Computed values

At the rev-vdW-DF2 level, MgYAu2Ga2 (space group P-3m1, #164) shows a volume per atom of 19.2 Å³/atom.
At the r2SCAN level, RuCuGa (space group P4/nmm, #129) shows a volume per atom of 13.1 Å³/atom.
In experiments on InNbO4 (P2/c), the volume is 11.96 Å³/atom (diffraction). According to PBEsol, InNbO4 (space group Pnc2) has a volume per atom of 12.1 Å³/atom.
At the TM level, BaMgAl (space group I4/mmm, #139) (+1% uniaxial strain along [110]) shows a volume per atom of 31.0 Å³/atom.